Within DFT (PBEsol), B5PAsSb3 (R3m, No. 160) (biaxially strained by +0.75% in the (10-10) plane) is found to have a lowest zone-center optical phonon frequency (negative if imaginary) of 69.18 cm^-1.
CuAl (P4/mmm, No. 123) was studied in DFT (PBEsol), where its atomic volume equals 13.0 Å^3/atom. In experiments on CuAl (C2/m), the volume is 14.03 Å³/atom (diffraction).
zinc blende CdO (at p = 9 GPa) was studied in TPSSh, where its theoretical band gap equals 0.44 eV. In the lab, CdO (Fm-3m) at ambient pressure shows an optical gap of 2.3 eV.
Within r2SCAN+D3(BJ), Ba2Al2O5 (I-42m, No. 121) is found to have an enthalpy of formation of -3.10 eV/atom.
Ca2PbBr6 (C2/m, No. 12) (biaxially strained by -1.2% in the (001) plane) was studied in HSE06+D3(BJ), where its theoretical band gap equals 4.30 eV.
Within DFT (PBEsol), LuTiNO2 (I2_12_12_1, No. 24) is found to have an enthalpy of formation of -2.75 eV/atom.
YLaInSn (F-43m, No. 216) was studied in DFT (r2SCAN), where its lowest zone-center optical phonon frequency (negative if imaginary) equals 103.7 cm^-1.
Within DFT (LDA), SnPtS2Se2 (C2/m, No. 12) ([001] axis strained uniaxially by -0.8%) is found to have a theoretical band gap of 0.31 eV.
CdAlInS4 (I-4, No. 82) was studied in PET-OMat-S (machine-learned potential), where its enthalpy of formation equals -0.71 eV/atom.
Within PBEsol+DMFT, L10 MnPd (P4/mmm) (+3% uniaxial strain along [001], other dimensions held) is found to have a largest paramagnetic-state d-shell local moment at long times of 3.999 μ_B and a maximum instantaneous local moment of a d shell of 4.078 μ_B.
Within r2SCAN+D3(BJ)-ATM, ScSb3Se4S2 (Pm, No. 6) is found to have an enthalpy of formation of -0.75 eV/atom.
Within TPSS, Pb4HgSTe4 (R3m, No. 160) (remark: doubtful: it includes the strain energy of another functional's geometry) is found to have an enthalpy of formation of -0.19 eV/atom.
NaAgS (F-43m) was studied in DFT (PBEsol) (remark: doubtful: the gap is so narrow that the bands may be inverted), where its hole effective mass (harmonic mean over directions) equals 0.159 mₑ.
Within PBEsol+DMFT, CsCl-type CoSi (Pm-3m, No. 221) is found to have a largest paramagnetic-state d-shell local moment at long times of 0.257 μ_B, a maximum instantaneous local moment of a d shell of 1.311 μ_B and a quasiparticle mass renormalization of 1.446.
Ba2SrB2O6 (R-3m, No. 166) was studied in DFT (r2SCAN) (remark: doubtful), where its hole effective mass (harmonic mean over directions) equals 1.768 mₑ.
CaAs2 (P21/m) was studied in DFT (PBEsol), where its a equals 4.354 Å, its b-axis lattice constant equals 3.774 Å, its c-axis lattice parameter equals 8.192 Å, its density ρ equals 4.760 g/cm³, its average nearest-neighbor distance equals 2.692 Å and its β angle of the conventional unit cell equals 100.1 °.
AlBN2 (Pmc2_1, No. 26) was studied in DFT (PBEsol), where its atomic volume equals 8.0 Å^3/atom.
Within DFT (r2SCAN), ordered W0.25Mo0.75 (C2/m, No. 12) is found to have an atomic volume of 15.7 Å^3/atom.
VMo3N4 (P-6m2, No. 187) (+1.2% [0001]/[1-100] shear strain) was studied in PET-OMat-S (machine-learned potential), where its strain energy equals 1.037 meV atom⁻¹ and its shearing stress (τ) equals 2.808 GPa.
H2Pb2SOI2 (Cm) was studied in rev-vdW-DF2, where its theoretical lowest direct band-gap energy E_dir equals 1.850 eV.
HfSi2GeO8 (Immm, No. 71) was studied in hybrid DFT (HSE06), where its theoretical band gap equals 4.50 eV.
Within DFT (r2SCAN), ordered CdS0.5Te0.5 (I-42d, No. 122) (remark: without LO-TO splitting) is found to have a maximum zone-center phonon frequency (no LO-TO splitting) of 266 cm^-1.
Within DFT (r2SCAN), ordered Sc0.5Ga0.5N (P3m1, No. 156) (-4.5% strain along [1-100], no Poisson relaxation) is found to have an average nearest-neighbor distance of 1.958 Å, a shortest bond length from Ga to its first coordination sphere of 1.926 Å and a distance from Ga to its farthest first-shell neighbor of 1.992 Å.
Within MS-B86bl, LaScRu (P4/nmm) is found to have an enthalpy of formation of -0.30 eV/atom.